DFT results

DFT (r2SCAN) gives CrAuSe2 (P6_3/mmc) a largest atomic moment of 2.89 μB, a magnetisation of 0.00 T and a lead of parallel spins over the best other order of -6 meV per magnetic atom.
Measurements on Ag3AsO4 (P-43n) find a formation enthalpy of -634.29 kJ/mol (298.15 K). DFT (r2SCAN) predicts that silver orthoarsenate (Ag3AsO4) (P-43n) has a formation energy of -0.75 eV/atom.
HSEsol gives In3SnTeBr3 (Pmm2) a volume of 30.5 Å³/atom.
DFT (PBEsol) gives cesium trichlorovanadate(II) (CsVCl3) (Pm-3m) a width W of the frontier d bands of 3.02 eV, a strongest hopping in the frontier d bands of 0.362 eV, a dimensions in which the strong hoppings join the ions of 3 and a spread of the frontier d orbitals' levels of 0.94 eV.
hybrid DFT (HSE06) gives Y4MnFe3O12 (P21/c) a formation energy of -2.77 eV/atom.
r²SCANh predicts that WLi4O5 (I4) has a volume of 8.8 Å³/atom.
DFT (PBE) predicts that HfOSe (P213) has a density of 9.12 g/cm³ and a cohesive energy of 6.39 eV/atom.
Measurements on AlLi2BO4 (P21/c) find a volume of 10.18 Å³/atom (293 K, diffraction). DFT (r2SCAN) gives AlLi2BO4 (Pmn2_1) a volume of 8.5 Å³/atom.
DFT (r2SCAN) predicts that MnY2S4 (Fd-3m) has a largest atomic moment of 4.30 μB, a magnetisation of 0.00 T and a lead of parallel spins over the best other order of -4 meV per magnetic atom.
DFT (r2SCAN) gives VF3 (P42/mnm) a computed least direct gap of 0.87 eV.
r²SCAN+U gives FeAlO2(OH)2 (Fdd2) a volume of 7.6 Å³/atom.
DFT (r2SCAN) predicts that GaIn6Ce (Fm-3m) has a volume of 25.5 Å³/atom.